First-principles data

Calculations on NbTaK2O6 [R3m, rhombohedral] with DFT (PBE) yield a formation energy of -2.7 eV atom⁻¹.
Experiment gives SnCdP2 (I-42d) a formation enthalpy of -89.8 kJ/mol. With PET-MAD-S 1.6 (machine-learned potential), we obtain for chalcopyrite SnCdP2 [I-42d, tetragonal] a formation energy of -0.2 eV atom⁻¹.
Calculations on Cu2NiCo5 [P2/m, monoclinic] with DFT (PBEsol) yield a formation energy of 0.1 eV atom⁻¹.
With DFT (PBEsol), we obtain for ordered Hf0.5Ti0.5Si [Pmc21, orthorhombic] a formation energy of -0.9 eV atom⁻¹.
With DFT-LDA, we obtain for a sheet of GeBi2S2Te2 [R3m] (1 layer) (remark: doubtful: it includes the strain energy of another functional's geometry) a formation energy of -0.2 eV atom⁻¹.
With r2SCAN+D3(BJ), we obtain for Hf4TiSnS12 [P-1] a formation energy of -1.6 eV atom⁻¹.
With WC, we obtain for Sn4GeSeTe4 [R3m] (remark: doubtful: it includes the strain energy of another functional's geometry) a formation energy of -0.3 eV atom⁻¹.
In the lab, Al2O3 (α, R-3c) shows a formation enthalpy of -1675.7 kJ/mol. Calculations on Al2O3 [R-3, rhombohedral] with PBE+D3(BJ) (remark: doubtful: it includes the strain energy of another functional's geometry) yield a formation energy of -3.0 eV atom⁻¹.
With r2SCAN meta-GGA, we obtain for ordered Mg5Al1.5In0.5 [Cm, monoclinic] (remark: doubtful: it includes the strain energy of another functional's geometry) a formation energy of 0.0 eV atom⁻¹.
With DFT (PBEsol), we obtain for GaLiSe2 [R3m, rhombohedral] (remark: doubtful: it includes the strain energy of another functional's geometry) a formation energy of -0.8 eV atom⁻¹.
Calculations on BiY2O2 [I4/mmm, tetragonal] with DFT (PBE) (remark: doubtful: it includes the strain energy of another functional's geometry) yield a formation energy of -2.7 eV atom⁻¹.
With DFT (PBE), we obtain for ordered InP0.8As0.2 [Imm2, orthorhombic] a formation energy of -0.2 eV atom⁻¹.
With DFT (PBE), we obtain for CsTlAgTiF6 [F-43m] a formation energy of -2.5 eV atom⁻¹.
Calculations on TaTiC2 [R-3m, rhombohedral] with MACE-MPA-0 (machine-learned potential) yield a formation energy of -0.8 eV atom⁻¹.
With r2SCAN+D3(BJ), we obtain for a sheet of Si3GeC2O4 [C2] (1 layer) a formation energy of -1.5 eV atom⁻¹.
Calculations on RuMo [P-6m2, hexagonal] with DFT (PBE) yield a formation energy of 0.1 eV atom⁻¹.
Calculations on PtSeTe [P3m1, trigonal] with DFT (PBE) (remark: doubtful: it includes the strain energy of another functional's geometry) yield a formation energy of -0.3 eV atom⁻¹.
Calculations on HfSnGeSiO8 [C2] with MACE-MPA-0 (machine-learned potential) yield a formation energy of -2.4 eV atom⁻¹.
With DFT (PBE), we obtain for Zn3Pb [Pm-3m] a formation energy of 0.2 eV atom⁻¹.
When SnNiCu2 (alloy, Fm-3m) is measured, the formation enthalpy is -0.1461 eV/atom (298 K, tin solution drop calorimetry). With DFT (PBE), we obtain for SnNiCu2 [Cmcm, orthorhombic] a formation energy of -0.1 eV atom⁻¹.
Calculations on La3Pb7 [Cmmm] with DFT-LDA yield a formation energy of -0.6 eV atom⁻¹.
Calculations on Zn2SSe [Pmc21] with DFT-LDA yield a formation energy of -0.8 eV atom⁻¹.
Calculations on NbTaN2Br2 [P3m1, trigonal] with DFT (PBE) (remark: doubtful: it includes the strain energy of another functional's geometry) yield a formation energy of -0.5 eV atom⁻¹.
With r2SCAN+D3(BJ), we obtain for a 2D sheet of ordered InTe0.5Se0.5 [R3m, rhombohedral] (1 layer) a formation energy of -0.5 eV atom⁻¹.